DFT results

At the r2SCAN level, cubic Cs2KIrH6 [Fm-3m] shows a formation energy of -0.4 eV/atom.
According to LDA (VWN), trigonal Sc2InN3 [P-3m1] (at a pressure of 8 GPa) has a theoretical minimum direct energy gap of 1.972 eV.
According to r²SCAN+D3(BJ), rhombohedral In3Te4 [R-3m] (biaxially strained by -0.5% in the (0001) plane) has an average volume per atom of 31 Å³/atom.
At the PBEsol level, tetragonal Cs3KS2 [P-4m2] shows a direction-averaged optical dielectric constant of 3.555, a directionally averaged long-wavelength refractive index of 1.885 and a signed birefringence (nε − nω) of 0.001.
At the LDA level, trigonal Mo2Zn [P-3m1] shows a basal-plane ρλ of 11.60 10⁻¹⁶ Ω m² and a ρ0λ along c of 15.95 10⁻¹⁶ Ω m².
According to r2SCAN, rhombohedral Mg2RuGa3 [R-3m] has a formation energy of -0.3 eV/atom.
According to r²SCAN+D4, rhombohedral CsClF2 [R-3m] has a lowest q = 0 optical phonon frequency ν_opt (minus sign if imaginary) of 47.13 cm^-1, a direction-averaged optical dielectric constant of 2.068, a directionally averaged long-wavelength refractive index of 1.438 and a signed birefringence (nε − nω) of 0.199.
According to PBEsol, tetragonal CaCuGaAl2 [I4mm] has a formation energy of -0.4 eV/atom.
At the SevenNet-0 (machine-learned potential) level, tetragonal PdSi2 [I4/mcm] (remark: without LO-TO splitting) shows a top zone-centre optical mode of 404 cm^-1.
According to r²SCAN+D3(BJ), monoclinic Ti2MoS5Se [Cm] (at the lattice parameters of W2MoS5Se) has a lowest q = 0 optical phonon frequency ν_opt (minus sign if imaginary) of 83.43 cm^-1.
At the r²SCAN50 level, SC16 GaAs [Pa-3] (+3% uniaxial strain along [001]) shows an average volume per atom of 21 Å³/atom. Measurements on unstrained GaAs (F-43m) find a volume of 22.59 Å³/atom (diffraction).
At the PET-MAD-S 1.6 (machine-learned potential) level, monoclinic Cd3Hg3Se2Te4 [Cm] (uniaxial strain ∥ [010]: +2.4%, transverse dimensions constant) shows a lowest q = 0 optical phonon frequency ν_opt (minus sign if imaginary) of 23.18 cm^-1.
At the r2SCAN level, monoclinic Sc4Se3STe2 [C2] (biaxially strained by +1% in the (010) plane) shows a theoretical minimum direct energy gap of 1.317 eV.
At the LDA level, tetragonal BeCN2 [I-4m2] (remark: without LO-TO splitting) shows a top zone-centre optical mode of 2163 cm^-1.
At the PBEsol level, HfZrB4 [P6/mmm] shows a formation energy of -1.1 eV/atom.
According to r2SCAN, Mn6AlGa2Si3 [Immm] (remark: doubtful) has an average volume per atom of 12 Å³/atom.
At the LDA level, YSbO3 [R3m] shows a ΘD (elastic) of 298.1 K.
At the PBEsol level, tetragonal TmBi2O4Br [P4/mmm] shows a unit-cell edge length a of 3.845 Å, a lattice parameter c of 9.103 Å, a mass density of 9.016 g/cm3 and an average nearest-neighbor distance of 2.392 Å. Experimentally, it has a = 3.853, c = 9.137 Å (powder X-ray diffraction).
According to PET-MAD-S 1.6 (machine-learned potential), tetragonal Ba2As [I4/mmm] has a formation energy of -1.1 eV/atom.
According to PBEsol, rhombohedral BaTaN2 [R-3m] has a C13 of 95.43 GPa, a C33 of 350.8 GPa, a C44 of 118.7 GPa, a Poisson's ratio (Voigt–Reuss–Hill average) of 0.221, a longitudinal wave speed cL in a polycrystal of 5.813 km s⁻¹ and a polycrystalline transverse sound velocity of 3.479 km s⁻¹.
According to MACE-MPA-0 (machine-learned potential), cubic V6AlSb [Pm-3] has a formation energy of -0.1 eV/atom.
At the PBEsol level, tetragonal Pb2Zn2BiSbF2 [P4mm] shows a density of states N(E) averaged over approximately EF ± 0.2 eV of 0.195 states/eV per atom, a Voigt–Reuss–Hill shear modulus of 12.87 GPa, a Young's modulus (Voigt–Reuss–Hill average) of 35.73 GPa, a C11 of 91.13 GPa, a C12 of 40.05 GPa and a C13 of 41.75 GPa.
At the PBEsol level, monoclinic Ca3SnPb2Se6 [C2/m] shows a polycrystalline transverse sound velocity of 2.257 km s⁻¹ and a ΘD (elastic) of 250.1 K.
According to r²SCAN+D3(BJ), monoclinic InTaO4 [C2/m] (uniaxial strain ε = +1.5% along [010]) has an energy difference ΔE with respect to the unstrained lattice of 2.302 meV per atom and a tension-positive uniaxial stress of 3.464 GPa.